DFT results

V₂GaC [P6₃/mmc] (+1% uniaxial strain along [1-100]) was studied in PET-MAD-S 1.6 (machine-learned potential), where its atomic volume equals 11.8 Å³/atom.
TaNb₃As₄Se₄ [C2] was studied in DFT-r2SCAN, where its atomic volume equals 19.0 Å³/atom.
Within rev-vdW-DF2, Sn₂Ge₂SeTe₃ [Pm] (-0.8% uniaxial strain along [010]) is found to have an atomic volume of 28.9 Å³/atom.
Within PET-OMat-S (machine-learned potential), LaMnO3 [Pnma] is found to have an atomic volume of 12.7 Å³/atom. When LaMnO3 (Pnma) is measured, the volume is 12.24 Å³/atom (diffraction).
Within MACE-MPA-0 (machine-learned potential), La₃Ag₃Bi₄ [I4̄3d] is found to have an atomic volume of 28.3 Å³/atom.
Pb₄SSe₂Te [Imma] (Imma order with 46% unlike pairs) was studied in DFT-PBEsol, where its atomic volume equals 29.0 Å³/atom.
Within DFT-HSE06, RbAuS₂ [Cmcm] is found to have an atomic volume of 35.1 Å³/atom.
Within DFT-PBEsol, MgPb2Sn2S5 [R3m] is found to have an atomic volume of 23.3 Å³/atom.
Within DFT-PBEsol, CsRbPdC₂ [P3m1] is found to have an atomic volume of 27.1 Å³/atom.
CuBS2 [P21] (+0.75% uniaxial strain along [001]) was studied in DFT-PBEsol, where its atomic volume equals 15.2 Å³/atom.
HgSbP [R3m] was studied in vdW-DF-C09, where its atomic volume equals 23.9 Å³/atom.
OsRuRh₈ [P2/m] (-3% biaxial strain in the (100) plane) was studied in DFT-HSE06, where its atomic volume equals 12.9 Å³/atom.
Ba₂Sr₄N₃H₃ [C2/m] (+1% biaxial strain in the (010) plane) was studied in DFT-HSE06, where its atomic volume equals 21.0 Å³/atom.
Within HSE12s, CrSn₁₂ [Im3̄] (remark: doubtful) is found to have an atomic volume of 26.4 Å³/atom.
Within SCAN+rVV10, Ba2CaMoO6 [I4/m] is found to have an atomic volume of 14.6 Å³/atom. As measured, Ba2CaMoO6 (Fm-3m) has a volume of 14.71 Å³/atom (diffraction).
Within DFT-PBEsol, WGa₁₂ [Im3̄] is found to have an atomic volume of 16.7 Å³/atom.
Hf₃Pt₂NiAl₃ [P6̄2m] (+2.4% uniaxial strain along [0001]) was studied in MS-PBEl, where its atomic volume equals 16.7 Å³/atom.
Within DFT-r2SCAN, Ru6Al5Si [Cmmm] is found to have an atomic volume of 13.1 Å³/atom.
Within DFT-PBEsol, Fe₅Pt₂PdNi₂ [P4/mmm] (+1.2% biaxial strain in the (100) plane) is found to have an atomic volume of 12.6 Å³/atom.
Co4PtPd2Ni3 [P4mm] (at 15 GPa) was studied in DFT-r2SCAN, where its atomic volume equals 11.4 Å³/atom.
Pd3In [Fm-3m] was studied in optB86b-vdW, where its atomic volume equals 16.1 Å³/atom.
Within DFT-PBEsol, TaV3Co4Ge4 [Pm] is found to have an atomic volume of 12.8 Å³/atom.
Within DFT-r2SCAN, cubic Laves phase ScCo₂ (remark: doubtful) is found to have an atomic volume of 13.6 Å³/atom. In the lab, ScCo2 (Fd-3m) shows a volume of 13.63 Å³/atom (diffraction).
Within PET-OMat-S (machine-learned potential), K₅CuAs₂ [R3̄m] is found to have an atomic volume of 31.9 Å³/atom. In experiments on K5CuAs2 (P63/mmc), the volume is 29.38 Å³/atom (diffraction).
Within r2SCAN+rVV10, SnPtS₄ [C2/m] is found to have an atomic volume of 20.9 Å³/atom.
Within DFT-r2SCAN, CrPt [Pmma] (-1% biaxial strain in the (001) plane) is found to have an atomic volume of 14.3 Å³/atom.
Li₂NbVS₄ [P6̄m2] was studied in DFT (LDA), where its atomic volume equals 14.3 Å³/atom.
Ca2Ta2O7 [Fd-3m] (+1% biaxial strain in the (001) plane) was studied in PET-OMAD-S (machine-learned potential), where its atomic volume equals 13.0 Å³/atom. Experimentally, unstrained Ca2Ta2O7 (Fd-3m) has a volume of 12.67 Å³/atom (diffraction).
Within DFT (LDA), AgGaSe₂ [R3̄m] is found to have an atomic volume of 23.0 Å³/atom. In experiments on AgGaSe2 (I-42d), the volume is 24.42 Å³/atom (diffraction).
V₄AlB₅ [Amm2] was studied in PET-OMAD-S (machine-learned potential), where its atomic volume equals 9.3 Å³/atom.
Within DFT (LDA), Co₄Ga [I4/m] is found to have an atomic volume of 10.4 Å³/atom.
Within PET-MAD-S 1.6 (machine-learned potential), Sc4In3N7 [I4/mmm] (+0.5% biaxial strain in the (001) plane) is found to have an atomic volume of 11.9 Å³/atom.